DFT results

According to vdW-DF, ZrNb2ReS8 (space group P3m1) has a density of states within about 0.4 eV of the Fermi level of 0.609 states/eV per atom.
At the DFT (r2SCAN) level, Ba2SnBi (space group P4/mmm) shows a density of states within about 0.4 eV of the Fermi level of 0.494 states/eV per atom and a highest zone-centre vibration of the computed cell of 118.9 cm⁻¹.
According to WC, AlB2-type vanadium diboride (space group P6/mmm) has a density of states within about 0.4 eV of the Fermi level of 0.401 states/eV per atom.
At the hybrid DFT (HSE06) level, C3GeSi10 (space group R3m) shows a density of states within about 0.4 eV of the Fermi level of 0.082 states/eV per atom.
At the DFT (LDA) level, MnFeAgAl3 (space group I4/mmm) shows a density of states within about 0.4 eV of the Fermi level of 0.768 states/eV per atom, a spin polarisation near the Fermi level of -55.09 % and a largest spin moment on one atom of 1.592 μB.
According to optB88-vdW, Ag2CdSe4 (space group I41/a) has a density of states within about 0.4 eV of the Fermi level of 0.383 states/eV per atom.
According to DFT (PBEsol), Al5N2Sb3 (space group Imm2) has a density of states within about 0.4 eV of the Fermi level of 0.237 states/eV per atom and a highest zone-centre vibration of the computed cell of 653.5 cm⁻¹.
According to DFT (PBEsol), Hf3WO8 (space group Immm) has a density of states within about 0.4 eV of the Fermi level of 0.490 states/eV per atom, a shear modulus (Hill average) of 83.10 GPa, a Young's modulus (Hill average) of 223.0 GPa, a Poisson's ratio (Hill average) of 0.342, a longitudinal speed of sound in a polycrystal of 5.988 km/s and a transverse speed of sound in a polycrystal of 2.937 km/s.
According to DFT (r2SCAN), AlB2-type scandium diboride has a density of states within about 0.4 eV of the Fermi level of 0.273 states/eV per atom, a Drude plasma energy (mean over directions) of 5.579 eV, a Drude plasma energy (in the basal plane) of 5.707 eV, a Drude plasma energy (along c) of 5.314 eV, a resistivity times mean free path, ρλ (mean over directions) of 10.59 10⁻¹⁶ Ω m² and a resistivity times mean free path, ρλ (in the basal plane) of 9.959 10⁻¹⁶ Ω m².
At the HISS level, FeGaGe (space group P4/nmm) shows a density of states within about 0.4 eV of the Fermi level of 0.264 states/eV per atom and a highest zone-centre vibration of the computed cell of 340.4 cm⁻¹.
At the hybrid DFT (HSE06) level, MnIr3 (space group P4/mmm) (remark: not the ground state) shows a density of states within about 0.4 eV of the Fermi level of 0.713 states/eV per atom and a largest spin moment on one atom of 3.992 μB.
At the DFT (r2SCAN) level, ordered Mo2.5W0.5Pt (space group C2/m) shows a density of states within about 0.4 eV of the Fermi level of 0.789 states/eV per atom, a highest zone-centre vibration of the computed cell of 228.4 cm⁻¹ and an energy of mixing from Mo3Pt and W3Pt in the P2/m structure of -3.468 meV/atom.
At the DFT (r2SCAN) level, ordered Co2Si0.5Ge0.5 (space group Imma) shows a density of states within about 0.4 eV of the Fermi level of 0.731 states/eV per atom, a spin polarisation near the Fermi level of -60.59 % and a largest spin moment on one atom of 1.369 μB.
According to hybrid DFT (HSE06), ZrTi2N (space group C2/m) has a density of states within about 0.4 eV of the Fermi level of 0.357 states/eV per atom.
According to DFT (LDA), L12 Pt3Fe has a density of states within about 0.4 eV of the Fermi level of 1.185 states/eV per atom, a spin polarisation near the Fermi level of -39.04 % and a largest spin moment on one atom of 3.097 μB. When Pt3Fe (Pm-3m) is measured, the ordered moment is 3.3 μB (for Fe, neutron diffraction).
At the HSE06+D3(BJ) level, HfSnTe3S (space group P-1) shows a density of states within about 0.4 eV of the Fermi level of 0.290 states/eV per atom.
At the hybrid DFT (HSE06) level, TiSi4TaC6 (space group P3m1) (+1.2% (10-10) biaxial strain) (remark: doubtful: the average over energy may be far from the value at the Fermi level itself, and can even change the other way) shows a density of states within about 0.4 eV of the Fermi level of 0.146 states/eV per atom.
At the DFT (r2SCAN) level, Nb3CN2 (space group Amm2) shows a density of states within about 0.4 eV of the Fermi level of 0.261 states/eV per atom.
According to DFT (r2SCAN), ZrTaSe4 (space group C2/m) has a density of states within about 0.4 eV of the Fermi level of 0.360 states/eV per atom.
At the DFT (PBEsol) level, Mo6AlSn (space group Pm-3) shows a density of states within about 0.4 eV of the Fermi level of 0.501 states/eV per atom, a shear modulus (Hill average) of 121.8 GPa, a Young's modulus (Hill average) of 312.0 GPa, a highest zone-centre vibration of the computed cell of 330.3 cm⁻¹, an energy of mixing from Mo3Sn and Mo3Al in the Pm-3n structure of 5.349 meV/atom and a Poisson's ratio (Hill average) of 0.281.
According to DFT (r2SCAN), MgY2Cu (space group Cmmm) has a density of states within about 0.4 eV of the Fermi level of 0.779 states/eV per atom.
According to DFT (r2SCAN), ZrNbMoN3 (space group P6322) has a density of states within about 0.4 eV of the Fermi level of 0.303 states/eV per atom.
According to HSE03, ScSe2 (space group C2/m) has a density of states within about 0.4 eV of the Fermi level of 0.248 states/eV per atom.
According to hybrid DFT (HSE06), YSc3Al4Pb4 (space group Cm) (at the lattice parameters of YSc3Al4Ge4) has a density of states within about 0.4 eV of the Fermi level of 0.276 states/eV per atom.